Simulation summary

Calculations on Cs3KAg4O4 [Imm2, No. 44] with PBEsol yield an energy of formation of -0.78 eV/atom.
Calculations on the (100) HfZrO4 surface [Pmmn, No. 59] (5.4 Å film) with r2SCAN+D3(BJ) yield an electron affinity of 1.88 eV.
Calculations on Sn2GeSeTe2 [P3m1, No. 156] with HSE06 yield a calculated band gap of 0.60 eV.
Calculations on a neutral Si-on-Ni antisite in ScNi2Si2 [I4/mmm] (25-atom cell, from the pure elements) with LDA (remark: doubtful: it includes the strain energy of another functional's geometry) yield a defect formation energy of 0.94 eV.
Calculations on an ultrathin sheet of NbWS2Se2 (under +1.6% of biaxial strain in its plane) with PBE yield a density of states within about 0.4 eV of the Fermi level of 0.452 states/eV per atom.
Calculations on MoPt2-type VNi2 with MEAM (force field) (remark: doubtful: it relaxed to a cell whose proportions differ from the given one's by over 8%) yield a volume of 12.1 Å³/atom. In experiments on it, the volume is 11.57 Å³/atom (diffraction).
Calculations on the (001) Hf3C2N surface [Immm, No. 71] (9.7 Å film) with PET-OMAD-S (machine-learned potential) yield a surface energy of 4.10 J/m2.
Calculations on the (110) Li3As surface [Fm-3m, No. 225] (6.5 Å film) with HSE03 yield a calculated smallest direct gap of 1.154 eV.
Calculations on the (010) InAl2PAs2 surface [Cm, No. 8] (8.1 Å film) with PBEsol yield an electron affinity of 4.17 eV.
With PBE, we obtain for neutral v_N (site 1 of 4) in NbMoN2 [P3m1, No. 156] (32-atom cell) a mean outward shift of the defect site's first shell of neighbours of 0.001 Å and a largest shift of a host atom of 0.068 Å.
With LDA, we obtain for the (010) loellingite FeAs2 surface (11.7 Å film) a work function of 5.20 eV.
Calculations on Bi_Hf (site 2 of 2) in Hf3ZrSe8 [P2/m, No. 10] (1 in 6) with PBE+D3(BJ) yield a lattice constant a of 6.013 Å, a lattice constant b of 7.539 Å, a lattice constant c of 6.538 Å, a mean distance from the doped site to its 6 nearest neighbours of 2.882 Å and a change in volume per atom of 1.820 %.
Calculations on a neutral Al-on-As antisite (site 2 of 2) in AlGaAsSb [Pm] (32-atom cell) with LDA (remark: doubtful) yield a net spin moment of the cell of 0.316 μB and a largest spin moment on one atom of 0.019 μB.
With PBE, we obtain for the (010) surface of orthorhombic PtSi [Pnma] (5.4 Å film) a mean distance to the nearest neighbour of 2.396 Å, a distance between the film's outermost nuclei of 3.495 Å and a shortest distance between two atoms of 2.383 Å.
With PBEsol, we obtain for Ca6O4SeS [P-3m1, No. 164] a lattice constant a of 3.581 Å and a lattice constant c of 17.87 Å.
With PW91, we obtain for the (010) BaSe2 surface [C2/c, No. 15] (12.0 Å film) an ionization energy of 4.05 eV.